crystal  space group  system  functional  remark  result  experiment
rhombohedral HfIrTaTi$_3$  R3m  -  DFT-r2SCAN  -  volume 17.3 Å³ per atom  -
rhombohedral lanthanum iron oxide  -  -3% uniaxial strain along [0001]  HSE12  -  magnetic moment 1.00 μB per atom  unstrained LaFeO3 (orthorhombic perovskite, Pnma): saturation moment per atom 0.0088 μB (single crystal, in a saturating field, weak ferromagnetic moment of canted antiferromagnet)
rhombohedral AlAsCdSe  R3m  -1% biaxial strain in the (0001) plane  DFT-PBEsol  -  volume 24.8 Å³ per atom  -
rhombohedral AlGa$_3$N$_2$P$_2$  R3m  -  DFT (LDA)  doubtful: it includes the strain energy of another functional's geometry  formation energy -0.41 eV per atom  -
tetragonal ordered InAs$_{0.5}$Sb$_{0.5}$  I$\bar{4}$2d  -  DFT-PBEsol  -  volume 31.3 Å³ per atom  -
tetragonal GaLa$_2$Zn  P4/mmm  -  WC  -  volume 25.5 Å³ per atom  -
rhombohedral AgBr$_6$Ca$_2$Li  R3  +4.5% uniaxial strain along [1-100], other dimensions held  DFT-HSE06  -  lowest optical phonon at the zone centre (negative if imaginary) 22.12 cm⁻¹  -
orthorhombic AlBNP  Pmm2  -  r²SCAN+SOC  -  calculated band gap 0.00 eV  -
tetragonal Mg$_5$Y$_3$  I4/mmm  -  rev-vdW-DF2  -  volume 25.6 Å³ per atom  -
rhombohedral F$_6$FrOs  R$\bar{3}$m  -  HSE06+SOC  -  magnetic moment 0.36 μB per atom  -
cubic calcium metagermanate  Pm$\bar{3}$m  on the lattice of CaSiO3  DFT-HSE06  -  calculated smallest direct gap 6.066 eV  -
triclinic O$_{12}$Pb$_3$Sn$_5$  P1  -  DFT-PBEsol  doubtful  hole mass (harmonic mean over directions) 1.421 m_e  -
orthorhombic IrO$_4$V  Cmmm  -  DFT-PBEsol  -  magnetic moment 0.10 μB per atom  -
trigonal BeTe$_2$Zn  P3m1  -2.25% biaxial strain in the (0001) plane  DFT-PBEsol  -  energy relative to the unstrained cell 10.02 meV/atom; mean in-plane stress, positive in tension -2.897 GPa  -
rhombohedral InMg$_4$Zn$_2$  R$\bar{3}$m  -  DFT-r2SCAN  -  density 3.925 g/cm³; mean distance to the nearest neighbour 2.784 Å; lattice constant a 4.688 Å; lattice constant c 22.85 Å; mean distance from the Zn site to its 11 nearest neighbours 2.990 Å  -
Sr2TaNO3  Cmcm  -3.6% biaxial strain in the (010) plane  DFT-r2SCAN  -  volume 14.1 Å³ per atom  -
tetragonal aluminium orthophosphate  I$\bar{4}$  -  HSE06+BSE  -  binding energy of the lowest direct exciton 1.524 eV; refractive index at 589 nm with excitons 1.481  AlPO4 (berlinite, P3121): refractive index 1.524 (at 589 nm)
tetragonal Cl$_5$Cs$_2$Mo  P4/mmm  -  DFT-PBEsol  not the ground state; doubtful: the gap is so narrow that the bands may be crossed or inverted  calculated band gap 0.09 eV  -
orthorhombic SSc$_2$Se$_2$  Immm  -1.5% biaxial strain in the (001) plane  DFT-r2SCAN  -  volume 22.8 Å³ per atom  -
monoclinic KNaS$_2$Zn  C2/c  -  optPBE-vdW  -  volume 25.0 Å³ per atom  -
B20 RhGe  P213  -  DFT-HSE06  -  volume 14.5 Å³ per atom  RhGe (Pnma): volume 15.01 Å³/atom (diffraction)
cubic AgCu  Pm$\bar{3}$m  on the lattice of PdCu  DFT (LDA)  -  density of states within about 0.2 eV of the Fermi level 0.261 states/eV per atom; mean Fermi velocity 13.22 10⁵ m/s  -
MnFe7  Fm-3m  -  MACE-MPA-0 (machine-learned potential)  -  volume 10.8 Å³ per atom  -
rhombohedral AsBiLu$_2$  R$\bar{3}$m  -  DFT-r2SCAN  -  density 10.09 g/cm³; mean distance to the nearest neighbour 2.921 Å; lattice constant a 4.167 Å; lattice constant c 20.81 Å; mean distance from the Lu site to its 6 nearest neighbours 2.969 Å  -